First-principles data

rock-salt ScN in Fm-3m, -2% biaxial strain in the (001) plane by PET-OMat-S (machine-learned potential) (remark: without LO-TO splitting) => top zone-centre optical mode 340 cm-1 [expt.: ScN (Fm-3m): highest zone-centre phonon = 340.7 cm⁻¹ (film, spectroscopic ellipsometry)]